Within DFT (r2SCAN), Sc$_8$Zr$_2$ZnHg (I4/mmm) (-2% axial strain in the [110] direction) is found to have a mean atomic volume of 23 Å³ per atom.
Within PET-MAD-S 1.6 (machine-learned potential), Lu$_2$BiSbO$_6$ (R3) ((0001) in-plane biaxial strain of -1%) is found to have a mean atomic volume of 16 Å³ per atom.
Within r2SCAN+SOC, V$_2$Rh$_3$Ir$_3$ (P$\bar{6}$m2) is found to have a mean atomic volume of 14 Å³ per atom.
Within DFT (PBEsol), Ge$_5$Si (P3m1) is found to have a mean atomic volume of 22 Å³ per atom.
Y2GaCu3O6 (C2/m) was studied in MACE-MPA-0 (machine-learned potential), where its mean atomic volume equals 14 Å³ per atom.
Within DFT (PBEsol), Mg$_2$ZnCd$_3$Se$_3$Te$_3$ (Cm) is found to have a mean atomic volume of 29 Å³ per atom.
Within DFT (PBEsol), NbTe (niobium monotelluride) (P6$_3$/mmc) is found to have a mean atomic volume of 21 Å³ per atom.
SrPdMnSi$_2$ (F222) was studied in DFT (r2SCAN) (remark: doubtful), where its mean atomic volume equals 19 Å³ per atom.
Within r2SCAN+SOC, In$_2$LuAlSe$_4$S$_2$ (P1) is found to have a mean atomic volume of 24 Å³ per atom.
Within DFT (PBEsol), HfPd$_2$Al (P6$_3$/mmc) is found to have a mean atomic volume of 17 Å³ per atom.
Within r2SCAN+D3(BJ)-ATM, YTiNbIr$_2$ (I$\bar{4}$m2) is found to have a mean atomic volume of 20 Å³ per atom.
Be2SSe (I-42d) was studied in PET-OMAD-S+D3(BJ) (machine-learned potential), where its mean atomic volume equals 15 Å³ per atom.
Within DFT (r2SCAN), TiAuZnIn (F$\bar{4}$3m) is found to have a mean atomic volume of 17 Å³ per atom.
In the lab, BeO (P63mc) shows a volume of 6.90 Å³/atom (diffraction). Within AFQMC, BeO (beryllium oxide) (F$\bar{4}$3m) is found to have a mean atomic volume of 7 Å³ per atom.
Within hybrid DFT (HSE06), Ti$_2$Cr$_2$C$_3$ (C2/m) is found to have a mean atomic volume of 10 Å³ per atom.
InBN2 (P-4m2) (at 3 GPa) was studied in PET-MAD-S 1.6+D3(BJ) (machine-learned potential), where its mean atomic volume equals 10 Å³ per atom.